Computed values

DFT (PBE) gives the (110) surface of chalcopyrite AgGaSe2 (I-42d) (4.3 Å film) a specific surface energy of 0.21 J/m2.

HSE06@PBE gives a (100) slab of perovskite BaZrS3 (Pnma, orthorhombic) (film 3.5 angstroms in thickness) a theoretical Eg^dir of 1.904 eV. Experiment gives bulk BaZrS3 (Pnma) a band gap of 1.78 eV (powder, diffuse reflectance).

PET-OMAD-S (machine-learned potential) predicts that LuYPCl (R3m, rhombohedral) (remark: doubtful: it relaxed to a cell whose proportions differ from the given one's by over 8%; without LO-TO splitting) has a highest-frequency Γ mode without LO–TO splitting of 351 1/cm.

HSEsol gives a (11-20) slab of ordered AlP0.6As0.4 (R3m, rhombohedral) (film 5.9 angstroms in thickness) (remark: doubtful: the step to a band edge, which was taken from another method's bands, may not hold here) a conduction band minimum below the vacuum level of 5.05 eV.

DFT (PBE) predicts that a (0001) slab of hcp Sc (P6_3/mmc, hexagonal) (film 5.1 angstroms in thickness) has an electron work function of 3.40 eV. Experiment gives Sc (hcp, P63/mmc) a work function of 3.5 eV.

DFT (PBE) gives a (100) slab of D023-ZrGa3 (film 6.0 angstroms in thickness) a D(E) averaged from about 0.2 eV below to about 0.2 eV above EF of 0.425 states/eV per atom.

r2SCAN+rVV10 predicts that a (100) slab of ordered Sn0.5Ge0.5 (C2/m, monoclinic) (film 10.7 angstroms in thickness) has an electron work function of 4.44 eV.

DFT (LDA) predicts that NbWSSe3 (Pmm2) (remark: doubtful: the cells may differ in a second way, such as a distortion that only some of them made, so their differences needn't come from the stated change) has a D(E) averaged from about 0.4 eV below to about 0.4 eV above EF of 0.429 states/eV per atom.

PET-OMat-S (machine-learned potential) predicts that CrGeTe2 (P-3m1) has a ΔHf of -0.02 eV atom⁻¹.

SevenNet-0 (machine-learned potential) gives ordered In0.5Al0.5P0.5As0.5 (Pmn2_1, orthorhombic) a Hill-averaged shear modulus GH of 26.38 GPa and an isotropic Young's modulus in the Voigt–Reuss–Hill (VRH) scheme of 69.44 GPa.

DFT (PBE) predicts that a neutral Ti interstitial in BaTi2As2O (P4/mmm) (24-atom cell, from the pure elements) (remark: doubtful: it includes the strain energy of another functional's geometry) has a defect formation energy of 2.15 eV.

PET-OMat-S+D3(BJ) (machine-learned potential) predicts that P_i (q = 0) in InAl2P3 (P3m1, trigonal) (24-atom supercell, referenced to the pure elements) has a defect formation energy of 2.83 eV.